Formula	Space group	Case	Functional	Theoretical E_gap [eV]	measured
trigonal ordered CdSe0.5S0.5	P3m1, #156	2/2 superlattice	DFT-HSE06	1.7	-
Ga2AlN3	P3m1	at 20 GPa	DFT-r2SCAN	3.4	Ga2AlN3 (alloy, P63mc): band gap = 4.09 eV (film, photoluminescence peak)
orthorhombic TaAgCs2Se4	Fddd, #70	+2% uniaxial strain parallel to [010]	DFT-PBEsol	2.1	-
monoclinic GaGdO3	C2/m, #12	-	HISS	5.7	-